Computed values

formula; space group; method; atomic volume [Å³ per atom]; lab value
SrSnF4; P4/nmm; r2SCAN+rVV10; 15.3; -
HfVCrGa4; P4/nmm; r2SCAN meta-GGA; 15.4; -
Sr2NiZrO6; R-3; r2SCAN+U; 12.1; -
Ni2GaBi2; P-3m1; r2SCAN meta-GGA; 21.5; -
LaPt3S4; C2/m; r2SCAN+rVV10; 19.0; -
Zr2Mo3Re; R-3m; DFT (PBE); 18.2; -
Ca2ScNbO6; P21/c; r2SCAN meta-GGA; 12.2; -
orthorhombic Pb2MgWO6; -; r2SCAN meta-GGA; 13.1; volume = 12.88 Å³/atom (diffraction)
Cs4LiAlO4; I-4; DFT (PBE); 29.1; -
Cs2LiSbCl6; Fm-3m; r2SCAN+rVV10; 28.2; -
Ba5Ta2O10; Cm; r2SCAN meta-GGA; 16.4; -
Ga2UO6; Cm; r2SCAN+rVV10; 12.0; -